Simulation summary

Formula, Symmetry, System, Theory, Remark, Result, experiment
SnC2O4, C2/c, -, r²SCAN+rVV10, doubtful, lattice constant c 8.162 Å, "a = 10.35, b = 5.49, c = 8.21 Å (powder X-ray diffraction, on the paper's own axes)"
Hf2Pt9Ga, P4/mmm, "neutral Pt vacancy (site 2 of 4), 24-atom cell, from the pure elements", optB88-vdW, doubtful: it includes the strain energy of another functional's geometry, defect formation energy 1.89 eV, -
La3RuIn, P63/mmc, -, PET-OMat-S (machine-learned potential), without LO-TO splitting, highest phonon wavenumber at q = 0 (without LO–TO splitting) 161 cm⁻¹, -
CrNi5Zn4, P4/mmm, "(110) surface plane, 5.5 Å slab", HSE06, "doubtful: the cells may be in different spin or electronic states, so their differences needn't come from the stated change", E_vac − EF 4.49 eV, -